formula  symmetry  system  functional  calculated minimum direct energy gap [eV]  measured
Si5C3  I-42m  -1.5% uniaxial strain along [001]  HSE  0.862  -
GaAlBAs3  P3m1  at 10 GPa  TM  0.657  -
Zr₃S₂Se₄  P-3m1  (0001) in-plane biaxial strain of -1%  r2SCAN+rVV10  0.945  -
TlSbTeO₆  P312  +2% biaxial (0001) strain at constant perpendicular cell length  HSEsol  2.880  -
NbTa₂K₃O₉  Cmmm  -  GGA-PBEsol  2.129  -
IrKTe₂  P-3m1  -  GGA-PBEsol  1.024  -
GaSnAgF₆  P3  (0001) in-plane biaxial strain of -1.5%  HSE  5.245  -
CaAl2Si2-type Cd₂BaAs₂  -  -  HSE  0.946  band gap = 0.73 eV (powder, photoluminescence)
B2PAs  P-4m2  at 8 GPa  SOGGA11  1.014  -
Ba₃Na₃AsSb₂  P-62m  -  MS1  0.993  -
Na2LaYSe4  P2/m  -  LDA (VWN)  1.904  -
Ga5AlAs4Sb2  P3m1  -  HSE  0.381  -